Calculated properties

Calculations on LaPdBi [No. 194] with hybrid DFT (HSE06) yield a calculated bandgap energy of 0.00 eV. In experiments on LaPdBi (F-43m), the band gap is 0.05 eV (polycrystal, Arrhenius slope of high-temperature resistivity). Calculations on Cs2MgZn2S4 [C2/m] with DFT (r2SCAN) yield an E_g (r2SCAN, no SOC) of 3.48 eV. With r2SCAN+rVV10 shifted to the HSE06 gap, we obtain for C20H8N2S4 [No. 4] a refractive index in the long-wavelength limit of 2.16, an optical permittivity ε_opt of 4.66, a refractive index n (λ = 589 nm) of 2.43, a double refraction at long wavelengths of 0.523, a birefringence at 589 nm of 0.825 and a photon energy at which the direct absorption coefficient reaches 1 μm⁻¹ of 2.63 eV. With r2SCAN + spin-orbit coupling, we obtain for (H3O)2GeF6·2H2O [No. 14] a hole-band spin splitting of 0.00 meV, a valence-band spin-splitting strength α_v of 0.00 eV Å, a magnitude of the conduction-band spin splitting of 0.00 meV and a spin-splitting coefficient α for conduction electrons of 0.00 eV Å.